ZnO(10-10)
functional: r2SCAN+rVV10
semilocal EA: 5.02 eV
IE (semilocal DFT): 6.21 eV
experiment: electron affinity 4.6 eV ((10-10) face), ionisation energy 7.82 eV ((10-10) face)